Simulation summary

We ran r2SCAN on ReZr₈ (P-6m2, hexagonal) and found that its V/N is 21.9 A^3/atom. When HgP₄ (R-3m, rhombohedral) is calculated with HSE06+D3, the V/N is 21.0 A^3/atom. When PbTa₂O₆ (lead metatantalate) (R-3m, rhombohedral) is calculated with r2SCAN, the V/N is 13.6 A^3/atom. When Ga₂TlI₃ (P2₁/m, monoclinic) is calculated with r2SCAN+rVV10, the V/N is 34.2 A^3/atom. When Nb₃TiC₃ (Pm-3m, cubic) is calculated with PBEsol, the V/N is 12.0 A^3/atom. We ran r2SCAN+rVV10 on ScAsS₃ (P2₁/m, monoclinic) and found that its V/N is 21.9 A^3/atom. When TiMgCs₂Te₄ (C2/c, monoclinic) is calculated with r2SCAN+rVV10, the V/N is 41.3 A^3/atom. We ran r2SCAN on Al₆Mg₅O₁₄ (P-1, triclinic) and found that its V/N is 9.4 A^3/atom. When In₂Au₃Pr (P6₃/mmc, hexagonal) is calculated with PBEsol, the V/N is 21.4 A^3/atom. When Ni2TiO4 (Fd-3m) is calculated with r2SCAN+U, the V/N is 10.4 A^3/atom. When Ba₃SiO₅ (tribarium silicate) (Pa-3, cubic) is calculated with r2SCAN0, the V/N is 17.2 A^3/atom. As measured, Ba3SiO5 (I4/mcm) has a volume of 16.62 Å³/atom (diffraction). When AuAgCl₂ (R-3m, rhombohedral) is calculated with HSEsol, the V/N is 25.5 A^3/atom. When BiSbS3 (R3m) is calculated with r2SCAN, the V/N is 26.4 A^3/atom. We ran r2SCAN on double perovskite barium indium tantalate and found that its V/N is 14.3 A^3/atom. We ran r2SCAN on TiHfGeO₆ (P2₁/c, monoclinic) and found that its V/N is 10.2 A^3/atom. We ran rev-vdW-DF2 on SnSr₂AsF₃ (P3m1, trigonal) and found that its V/N is 21.9 A^3/atom. When Sc₄Tb₃CaTe₈ (R-3m, rhombohedral) is calculated with r2SCAN, the V/N is 27.6 A^3/atom. When ordered TlPbCuGe₀.₅Si₀.₅O₄ (P-1, triclinic) is calculated with r2SCAN+U, the V/N is 17.8 A^3/atom. We ran r2SCAN on CdGeP2 (Pna21) and found that its V/N is 22.5 A^3/atom. Experimentally, CdGeP2 (I-42d) has a volume of 22.15 Å³/atom (diffraction). When CoPaGe (F-43m, cubic) is calculated with r2SCAN, the V/N is 19.0 A^3/atom. When MgZr2Te3 (R3m) is calculated with r2SCAN, the V/N is 24.9 A^3/atom. When Pd₃MgO₇ (R-3, rhombohedral) is calculated with r2SCAN, the V/N is 12.0 A^3/atom. When LiAsP₂O₇ (C2, monoclinic) is calculated with r2SCAN, the V/N is 11.4 A^3/atom. When Ga₄In₃Sb₃Te₆ (F222, orthorhombic) is calculated with HSE06, the V/N is 33.7 A^3/atom. We ran r2SCAN on ScBeSi (P63/mmc) and found that its V/N is 15.1 A^3/atom. When K₂Se₅ (potassium pentaselenide) (C2/m, monoclinic) is calculated with r2SCAN, the V/N is 28.5 A^3/atom. When FeCaC (P4₂/nnm, tetragonal) is calculated with r2SCAN, the V/N is 16.5 A^3/atom. When ZrY₂B₆ (P6/mmm, hexagonal) is calculated with r2SCAN, the V/N is 11.5 A^3/atom. When RhCrMgS₄ (Imma, orthorhombic) is calculated with r2SCAN, the V/N is 18.6 A^3/atom. When KCu3AuTe2 (P4/nmm) is calculated with r2SCAN, the V/N is 22.5 A^3/atom. We ran r2SCAN on Mo₂TiC₃ (R-3m, rhombohedral) and found that its V/N is 10.1 A^3/atom. We ran r2SCAN on Nb₂Zr₃Sb₃ (P6₃/mcm, hexagonal) and found that its V/N is 21.2 A^3/atom.